compound; space group; method; volume [Å³ per atom]; measured
CeAl2; Fd-3m; rVV10; 21; volume 21.74 Å³/atom (diffraction)